Calculated properties

InSe, nanosheet | GGA-PBE | valence band maximum below the vacuum level: 5.66 eV
ordered Ta₀.₅Nb₀.₅, (010) thin film, slab thickness ca. 14 Å, Miller indices {110} in the underlying cubic lattice, V substitution at the outermost Nb positions | PW91 | workfunction: 4.50 eV
ordered Ge₀.₇₅Si₀.₂₅ [R3m, rhombohedral], (112̄0)-oriented surface, H-capped slab of thickness 7.9 Å | DFT-LDA | valence band maximum below the vacuum level: 4.60 eV
Sc₅AlN₆ [C2/m, monoclinic], (100)-oriented surface, 20.1 Å thick film | GGA-PBE | conduction band minimum below the vacuum level: 3.26 eV
InGa₅Se₃Te₂S, nanosheet | HSE06@PBE (remark: doubtful) | valence band maximum below the vacuum level: 5.92 eV
MgYAg [P31m, trigonal], neutral Ag-on-Y antisite, simulation box of 27 atoms | r2SCAN meta-GGA | mean outward NN displacement Δr around the defect: -0.095 Å | maximum host-atom displacement: 0.240 Å
PdFe₃ [Fm3̄m, cubic], (110)-oriented surface, 4.1 Å thick film | SevenNet-l3i5 (machine-learned potential) | surface energy per unit area: 1.41 J/m2
Zr2Ni2In [P4/mbm], (100) surface, 7.2 Å film | GGA-PBE | average nearest-neighbor distance: 2.584 Å | slab thickness d between the centres of the outermost atoms: 5.596 Å | smallest interatomic separation: 2.492 Å
Sn₃ZnO₄ [Pmm2, orthorhombic], nanosheet, 2 layers thick | LAK (remark: doubtful) | valence band maximum below the vacuum level: 4.04 eV
Mn₂CuSn [Ama2, orthorhombic], (100)-oriented surface, 6.4 Å thick film | DFT-LDA | DOS within ~0.2 eV of EF: 0.817 states/eV per atom | degree of spin polarisation around EF: -27.21 % | maximum spin magnetic moment on a single atom: 3.758 μB
Ge₄H, nanosheet | GGA-PBE | valence band maximum below the vacuum level: 4.36 eV
Sc₂CuGeN₄ [P6̄m2, hexagonal] | vdW-DF | calculated band-gap energy: 0.00 eV
Li₂O [Fm3̄m, cubic] | GGA-PBEsol | calculated largest gap near EF: 4.889 eV | calculated HOMO-LUMO gap: 4.889 eV [lab value: band gap 8.0 eV]
MnP2SnS6, sheet | GGA-PBE | conduction band minimum below the vacuum level: 4.29 eV
Cu₃In₂AlO₆ [C2/m, monoclinic] | r2SCAN meta-GGA | calculated largest gap near EF: 0.990 eV | calculated HOMO-LUMO gap: 0.990 eV
monoclinic HfO2 [P21/c], (010) surface, 7.8 Å film | HSE06@PBE | valence band maximum below the vacuum level: 4.93 eV
TaW₂HfSe₈ [P6̄m2, hexagonal], P incorporated on the Se sublattice (site 2 of 4), 12.5% P doping | PBE+D3(BJ) | DOS within ~0.4 eV of EF: 0.389 states/eV per atom
In2PSb [R3m] | GGA-PBEsol | DOS within ~0.4 eV of EF: 0.065 states/eV per atom
ordered Hf₀.₅Zr₀.₅C [R3̄m, rhombohedral], neutral vacancy on the Zr sublattice, simulation box of 28 atoms | r2SCAN meta-GGA | mean outward NN displacement Δr around the defect: 0.118 Å | maximum host-atom displacement: 0.119 Å
TaMoS₂Se₂ [P6̄m2, hexagonal], -3% biaxial strain in the (0001) plane, indexed on the ordered cell | GGA-PBE (remark: doubtful) | DOS within ~0.4 eV of EF: 0.437 states/eV per atom
chalcopyrite AgGaS₂ [I4̄2d, tetragonal], (110)-oriented surface, 18.0 Å thick film | PBE0@PBE | calculated minimum direct band gap: 3.295 eV [lab value: bulk AgGaS2 (chalcopyrite, I-42d): band gap 2.55 eV]
MoRu [P-6m2], (11-20) surface, 9.6 Å film | BLYP (remark: doubtful: it includes the strain energy of another functional's geometry) | surface energy per unit area: 1.80 J/m2
CdNi₃O₄ [Pm3̄m, cubic], neutral Ni-on-Cd antisite, simulation box of 32 atoms | GGA-PBEsol | mean outward NN displacement Δr around the defect: -0.252 Å | maximum host-atom displacement: 0.252 Å
CoNi₂SiGe₅ [Imm2, orthorhombic] | GGA-PBE | ρ: 6.886 g/cm³ | average nearest-neighbor distance: 2.425 Å | unit-cell parameter a: 4.010 Å | b: 12.01 Å | unit-cell parameter c: 5.682 Å | mean bond length at the Si site for 4-fold coordination: 2.414 Å
Sr₃Hf₂TaO₉ [P4/mmm, tetragonal], Cl incorporated on the O sublattice (site 2 of 4), 1-in-18 replacement | r2SCAN meta-GGA | unit-cell parameter a: 4.075 Å | unit-cell parameter c: 12.79 Å | mean distance between the dopant and its 2 nearest neighbours: 2.437 Å | change in average atomic volume: 4.023 %
SnPtS4 [Imma], (110) surface, 7.6 Å film | GGA-PBEsol | conduction band minimum below the vacuum level: 5.30 eV
Na₄ZnCdS₄ [I222, orthorhombic] | HSE06@PBE | calculated band-gap energy: 3.05 eV
ordered InTe₀.₅Se₀.₅ [Cm, monoclinic] | PET-MAD-S 1.6+D3(BJ) (machine-learned potential) | average volume per atom: 32.4 A^3/atom
GeSb2Se2Te2 [R3m] | HSE06 hybrid DFT | calculated band-gap energy: 0.49 eV
ordered CoGe₀.₅Si₀.₅ [P2₁, monoclinic], (001)-oriented surface, 13.6 Å thick film | GGA-PBE | surface energy per unit area: 1.81 J/m2
FeCo3Ni3Ge [P4mm], Cr substituting for Fe, 1 in 4 | GGA-PBEsol (remark: doubtful) | unit-cell parameter a: 3.504 Å | unit-cell parameter c: 6.977 Å | mean distance between the dopant and its 12 nearest neighbours: 2.444 Å | change in average atomic volume: -0.300 %
Ni, (111)-oriented surface, 10.0 Å thick film | PW91 | workfunction: 5.10 eV [lab value: work function 5.2 eV ((111) face)]